Ga$_{2}$AlPAs$_{2}$ [C2, no. 5]; GFN1-xTB (tight binding); volume 23 Å³ per atom
AgCrF$_{3}$ [I4/mcm, no. 140]; DFT (PBEsol); volume 13 Å³ per atom
Ga$_{3}$N$_{2}$P [P3m1, no. 156]; r2SCAN meta-GGA; volume 14 Å³ per atom
GaN; SevenNet-0 (machine-learned potential); volume 12 Å³ per atom [expt.: volume = 11.52 Å³/atom (diffraction)]
WP [P6$_{3}$/mmc, no. 194], at 2.5 GPa, starting from the NiAs-type structure; optB86b-vdW; volume 14 Å³ per atom [expt.: WP (Pnma) at ambient pressure: volume = 14.39 Å³/atom (diffraction)]
AgBiAsI [R3m, no. 160]; DFT-LDA; volume 27 Å³ per atom
zinc-blende BeS [F-43m], -3% uniaxial strain along [001]; r2SCAN meta-GGA; volume 14 Å³ per atom
AuCuSn$_{2}$ [R$\bar{3}$, no. 148], -1% isotropic strain within the (0001) plane; PW91; volume 22 Å³ per atom
Ba$_{2}$ZrSnO$_{6}$ [P4/mmm, no. 123], +3.6% isotropic strain within the (110) plane; rigid-ion Morse (force field); volume 15 Å³ per atom
PbMgFeH$_{6}$ [F$\bar{4}$3m, no. 216], at 8 gigapascals; revPBE; volume 9 Å³ per atom
Ti$_{2}$NbVO$_{8}$ [Cmm2, no. 35]; DFT (PBE); volume 11 Å³ per atom
Ga$_{3}$InO$_{6}$ [Cm, no. 8]; GFN1-xTB (tight binding); volume 12 Å³ per atom
Ga$_{3}$Al$_{2}$As$_{5}$ [R3m, no. 160]; DFT (PBE); volume 24 Å³ per atom
GeSn2N4 [P21/m], +3% uniaxial strain along [001]; PET-OMat-S (machine-learned potential); volume 16 Å³ per atom
Cd$_{3}$Sn$_{2}$MgO$_{6}$ [P4mm, no. 99]; LDA+U; volume 15 Å³ per atom
Al$_{3}$GaN$_{4}$ [Pm, no. 6]; rev-vdW-DF2; volume 11 Å³ per atom
Pb$_{2}$HfTiO$_{6}$ [P4mm, no. 99], +3% isotropic strain within the (001) plane; MACE-MPA-0 (machine-learned potential); volume 14 Å³ per atom
SiGe$_{7}$ [Amm2, no. 38], -1% [010] uniaxial strain; PET-MAD-S 1.6 (machine-learned potential); volume 22 Å³ per atom
SnO$_{2}$ [Fd$\bar{3}$m, no. 227]; DFT (PBEsol); volume 29 Å³ per atom [expt.: SnO2 (P42/mnm): volume = 11.92 Å³/atom (diffraction)]
SiC [P$\bar{6}$m2, no. 187]; DFT (PBEsol); volume 9 Å³ per atom [expt.: SiC (24-layer polytype, R3m): volume = 10.37 Å³/atom (diffraction)]
Bi2CrMnO6 [C2/c]; PBE+U; volume 13 Å³ per atom
Cu$_{2}$ZnSiS$_{4}$ [Pmn2$_{1}$, no. 31], -1.2% isotropic strain within the (001) plane; DFT (PBEsol); volume 17 Å³ per atom [expt.: unstrained Cu2ZnSiS4 (Pmn21): volume = 18.26 Å³/atom (296 K, diffraction)]
LiGaO$_{2}$ [Pna2$_{1}$, no. 33]; DFT-LDA; volume 11 Å³ per atom [expt.: volume = 10.75 Å³/atom (diffraction)]
TaSbO$_{5}$ [I4mm, no. 107]; DFT (PBE); volume 19 Å³ per atom
TiF2Br2 [Cmmm], -1% biaxial strain in the (010) plane; PBE+D3(BJ); volume 24 Å³ per atom
glaserite-type Na$_{2}$BaMgP$_{2}$O$_{8}$ [P$\bar{3}$m1, no. 164]; SevenNet-0+D3(BJ) (machine-learned potential); volume 12 Å³ per atom [expt.: Na2BaMgP2O8 (P-3): volume = 12.17 Å³/atom (diffraction)]
Cd$_{3}$Sc$_{2}$O$_{6}$ [R3m, no. 160]; SevenNet-0 (machine-learned potential); volume 15 Å³ per atom
ZrTiSe4 [P-4m2]; DFT (PBE); volume 23 Å³ per atom [expt.: ZrTiSe4 (P2/m): volume = 23.13 Å³/atom (diffraction)]
HfNbN$_{2}$ [P4/mmm, no. 123]; DFT (PBE); volume 11 Å³ per atom
InGa$_{5}$P$_{3}$As$_{3}$ [P3m1, no. 156], at 1.5 gigapascals; GFN1-xTB (tight binding); volume 23 Å³ per atom
RuIr$_{5}$ [C2/m, no. 12]; DFT-LDA; volume 14 Å³ per atom
trigonal Ge3SSeTe [P3m1]; AM05; volume 23 Å³ per atom